{"formula": "B19 MoRh", "sg": "Pmma, no. 51", "case": "under uniaxial strain of -2.4% in the [100] direction", "xc": "LAK", "calculated band gap E_g [eV]": 0.00, "lab value": "unstrained MoRh (phase not stated): band gap 0 eV (a metal, no gap)"}
{"formula": "Mo2W5", "sg": "R-3m, no. 166", "case": "fixed Ta2W5 cell", "xc": "optB88-vdW", "average DOS within approximately ±0.2 eV of the Fermi level [states/eV per atom]": 0.536}
{"formula": "Hf2PtNiSi4", "sg": "Pm, no. 6", "case": "(001) biaxial strain, ε = -0.75%", "xc": "PET-OMat-S (machine-learned potential)", "average volume per atom [A^3/atom]": 14.9}
{"formula": "titanite-type CaGe2O5", "sg": "C2/c", "case": "+2.4% biaxial strain in the (100) plane", "xc": "HSE06+BSE", "index of refraction at 589 nm (excitons included)": 1.925}
{"formula": "Ta2Pt", "sg": "I4/mcm", "xc": "LDA", "remark": "doubtful: it includes the strain energy of another functional's geometry", "formation energy per atom [eV/atom]": -0.39}
{"formula": "Ge3Sn4", "sg": "P-3m1, no. 164", "xc": "PBEsol", "average DOS within approximately ±0.2 eV of the Fermi level [states/eV per atom]": 0.514}
{"formula": "BiO2", "sg": "I41/amd, no. 141", "xc": "LDA", "average DOS within approximately ±0.2 eV of the Fermi level [states/eV per atom]": 0.265}
{"formula": "Ru2AgNiAl4", "sg": "P4mm", "xc": "r²SCAN", "formation energy per atom [eV/atom]": -0.57}
{"formula": "ordered ZrSi1.5Ge0.5", "sg": "Amm2, no. 38", "case": "fixed W2Si3Ge cell", "xc": "r²SCAN", "average nearest-neighbour interatomic distance [Å]": 2.548, "Zr-site bond length averaged over the 10 nearest neighbours [Å]": 2.691}
{"formula": "Ti2VPtN", "sg": "P4/mmm, no. 123", "case": "(110) biaxial strain, ε = -1%", "xc": "SCAN", "calculated band gap E_g [eV]": 0.00}
{"formula": "Pt3CoCu6Al2", "sg": "Cm", "xc": "PBEsol", "average volume per atom [A^3/atom]": 12.6}
{"formula": "NiFe6Ge6", "sg": "Immm, no. 71", "xc": "SOGGA", "average DOS within approximately ±0.4 eV of the Fermi level [states/eV per atom]": 0.863, "spin polarization P close to the Fermi level [%]": -43.83, "largest on-site spin moment [μ_B]": 1.737}
{"formula": "monoclinic NbTe2", "sg": "C2/m, no. 12", "case": "under uniaxial strain of +2.25% in the [010] direction", "xc": "HSE06", "calculated band gap E_g [eV]": 0.00, "lab value": "unstrained NbTe2 (C2/m): band gap 0 eV (a metal, no gap)"}
{"formula": "Ba2In2O5", "sg": "Ima2, no. 46", "case": "[010] axis strained by +2%, remaining dimensions unchanged", "xc": "DSH", "calculated lowest direct band-gap energy E_dir [eV]": 3.063, "lab value": "Ba2In2O5 (Ima2): optical gap 2.94 eV (at an unstated temperature, by diffuse reflectance spectroscopy, on a polycrystal)"}
{"formula": "Yb3Ag2HgGe3", "sg": "Imm2, no. 44", "xc": "HSE06", "average DOS within approximately ±0.4 eV of the Fermi level [states/eV per atom]": 0.552}
{"formula": "V2MoGe2", "sg": "P4/mbm, no. 127", "case": "(110) biaxial strain, ε = -1%", "xc": "HSEsol", "calculated band gap E_g [eV]": 0.00}
{"formula": "Rb2ZnSnTe4", "sg": "I-42m", "case": "-1.5% uniaxial strain along [001], other dimensions held", "xc": "r²SCAN", "effective mass of electrons [mₑ]": 0.34}
{"formula": "Zr2Au4Ga3", "sg": "C2/m, no. 12", "xc": "HSE06", "formation energy per atom [eV/atom]": -0.43}
{"formula": "HfTa4W5", "sg": "P4/mmm, no. 123", "xc": "v2-sregTM", "R(589 nm) [%]": 48.77, "RI at 589 nm": 2.779, "imaginary part of the refractive index at 589 nm": 2.724, "RI at 193 nm": 1.315, "imaginary part of the refractive index at 193 nm": 3.277}
{"formula": "Lu3O4At", "sg": "P4/mmm, no. 123", "xc": "LC-ωPBE", "calculated band gap E_g [eV]": 7.98}
{"formula": "monoclinic benzene (C6H6)", "case": "(001) biaxial strain, ε = -3%", "xc": "HSE06+BSE", "E_b (lowest direct exciton) [eV]": 2.184, "index of refraction at 589 nm (excitons included)": 1.905}
{"formula": "ordered Sn2.5Si0.5N4", "sg": "R-3m, no. 166", "xc": "PET-OMat-S (machine-learned potential)", "G_VRH [GPa]": 104.0, "E_VRH [GPa]": 258.6, "single-crystal elastic constant C11 [GPa]": 333.1, "single-crystal elastic constant C12 [GPa]": 115.3, "single-crystal elastic constant C13 [GPa]": 50.32, "single-crystal elastic constant C33 [GPa]": 418.2}
{"formula": "MoZrTi2O8", "sg": "P422, no. 89", "case": "at 1.5 GPa", "xc": "HSE06", "largest on-site spin moment [μ_B]": 1.707}
{"formula": "SrCa2In2As4", "sg": "P1", "case": "P1 order", "xc": "PET-OMAD-S (machine-learned potential)", "G_VRH [GPa]": 20.56, "E_VRH [GPa]": 50.72, "ω_max(Γ) of the simulation cell [1/cm]": 225.6, "total-energy difference E − E(ordered C2/m) [meV atom⁻¹]": -1.989, "Poisson's ratio (Voigt–Reuss–Hill average)": 0.233, "isotropic aggregate V_P [km/s]": 3.590}
{"formula": "Pt2AgCu3", "sg": "P4/mmm", "xc": "HSE06", "average volume per atom [A^3/atom]": 14.0}
{"formula": "TiCo7", "sg": "Fm-3m, no. 225", "xc": "SevenNet-0 (machine-learned potential)", "incompressibility [GPa]": 165}
{"formula": "Ba6Bi3N2", "sg": "I4/mmm, no. 139", "case": "[110] axis strained by +2%, remaining dimensions unchanged", "xc": "HSE06", "remark": "doubtful: it relaxed to a cell whose proportions differ from the given one's by over 8%", "average DOS within approximately ±0.4 eV of the Fermi level [states/eV per atom]": 0.583, "energy relative to the unstrained structure [meV atom⁻¹]": 2.283, "uniaxial stress σ (positive in tension) [GPa]": 0.994}
{"formula": "MnBiNO", "sg": "P4/nmm", "case": "at 12 GPa", "xc": "PBEsol+DMFT", "maximum long-time d-shell magnetic moment in the paramagnetic phase [μ_B]": 3.152, "largest instantaneous d-shell moment m_inst [μ_B]": 3.425}
{"formula": "BaSr3Ce2O6", "sg": "C2, no. 5", "xc": "HSE06", "net spin moment [Bohr magnetons per atom]": 0.17}
{"formula": "FePSe", "sg": "P21/c, no. 14", "case": "under uniaxial strain of -0.75% in the [001] direction", "xc": "PBEsol", "remark": "doubtful: the gap is so narrow that the bands may be inverted", "orientationally averaged effective hole mass (harmonic average) [mₑ]": 0.941}
{"formula": "Sc4ZrN5", "sg": "I4/m, no. 87", "case": "fixed Y4ZrN5 cell", "xc": "HSE06", "average DOS within approximately ±0.2 eV of the Fermi level [states/eV per atom]": 0.154}
{"formula": "ordered PuIn0.5Ga0.5", "sg": "P4/mmm, no. 123", "xc": "r²SCAN", "remark": "doubtful: it relaxed to a cell whose proportions differ from the given one's by over 8%", "average volume per atom [A^3/atom]": 24.1}